DFT results

According to the study of a defect (r²SCAN, against HSE06's band edges, with one trapped carrier's self-interaction removed), a substitutional barium impurity at the potassium site (Ba_{K}) in KYCdTe3 (Cmcm) has a defect formation energy at mid-gap under the most favorable growth conditions of 0.10 eV.

At the r2SCAN meta-GGA level, a (100) slab of LiSn4Se8 (F-43m) shows a surface energy of 0.2 J/m^2.

At the BEEF-vdW, on RPBE's structures level, a (10-14) slab of Sc2SbAs (R-3m) (slab: large) shows a BEEF-vdW oxygen adsorption energy E_ads of -0.46 eV.

According to r2SCAN meta-GGA, the (001) surface of WPt3 (Pmmn) has a surface energy of 2.0 J/m^2.

At the HSE06+D3 level, HgZn2(SeH)Se2Cl (P2_1/m) shows a calculated Eg^dir of 2.00 eV, a calculated band gap including spin-orbit coupling of 1.94 eV, a theoretical density of 5.58 g/cm3 and an E_hull (compound itself excluded from the hull) of 36 meV/atom.

According to HSE06 hybrid DFT, KInGe4Se6S4 (C222_1) has a calculated Eg^dir of 2.89 eV and a calculated band gap including spin-orbit coupling of 2.81 eV.

According to r²SCAN+rVV10, CaDy2Se4 (P2/m) (remark: 4f moments left out) has a net magnetization of 0.0 μB per atom.

At the HSE06 hybrid DFT level, NaBaZnAlSe4 (P4/nbm) shows a calculated band-gap energy of 3.0 eV.

At the HSE06 hybrid DFT level, pyrochlore Pb2Os2O7 shows a calculated Eg^dir of 0.18 eV.

At the r2SCAN meta-GGA level, FeNiBeSi (F-43m) shows a site magnetic moment (max.) of 1.18 μB, a Js of 0.00 T, a magnitude of the spin polarisation P at the Fermi energy of 0.00 % and an energy of the lowest non-ferromagnetic order relative to the ferromagnetic state of -77 meV per magnetic atom.

According to r2SCAN meta-GGA, CaTbGe3 (P2_1/m) (remark: 4f moments left out) has a net magnetization of 0.0 μB per atom.

At the r2SCAN meta-GGA level, a (101) slab of CaPdAs (Pnma) (remark: on (101), nearest to Pd) shows an Ea(H2(g) dissociative adsorption, r2SCAN) of 0.21 eV.

At the RPBE level, a (111) slab of NiGe2 (Fm-3m) (remark: on (111), C next to Ge, H to Ni) shows a DFT-RPBE energy of side-by-side CH4 dissociation products of 0.95 eV.

According to DD-r²SCANH with spin-orbit coupling, GeSi4C5 (I-4) has a lowest direct band-to-band transition energy minus band gap in DD-r2SCANH of 0.61 eV.

According to r2SCAN meta-GGA, CuZn2ScO4 (P-3m1) has a theoretical density of 5.14 g/cm3, an E_hull (compound itself excluded from the hull) of 10 meV/atom and a cohesive energy per atom of 4.89 eV per atom.

According to r2SCAN meta-GGA, a neutral vacancy on the manganese sublattice (V_{Mn}) in SmMnSb2 (P4/nmm) (manganese chemical potential at its upper limit) has an E_form of 0.5 eV.

At the RPBE level, a (001) slab of Zr3Ru4Bi (P4/mmm) shows a DFT (RPBE) adsorption energy for N* of -0.69 eV.

At the r²SCAN+rVV10 level, a neutral vacancy on the tellurium sublattice (V_{Te}) in YAgTe2 (P-42_1m) shows a ΔM_tot per vacancy of 0.00 μB.

According to r²SCAN+rVV10, Cs4HgBr3 (P4/mmm) has a theoretical density of 5.02 g/cm3, an E_hull (compound itself excluded from the hull) of 38 meV/atom, a cohesive energy per atom of 2.60 eV per atom and a D(EF) of 0.30 per eV per atom.

At the r2SCAN meta-GGA level, the (101) surface of Sr4In2N (I41/amd) shows a work function of 2.4 eV.

According to DFT-LDA, Zr5Ge4 (P63/mcm) has an E_f of -0.9 eV per atom.

At the r2SCAN meta-GGA level, a (20-1) slab of MgBe2(PO4)2 (P2_1/c) shows an E_vac − E_VBM of 7.7 eV.

According to r²SCAN+rVV10, PbI2 (Fd-3m) has a volume of 43 Å3/atom. When PbI2 (R-3m) is measured, the volume is 41.84 Å³/atom (diffraction).

At the r2SCAN meta-GGA level, PbGaF7 (P2_1) shows a bulk modulus B of 57 GPa.